crystal & space group & theory & V/N [A^3/atom] & experiment \\
\hline
SrGeTeO6 & P312 & r2SCAN+D3(BJ)-ATM & 13 & volume = 13.34 Å³/atom (diffraction) \\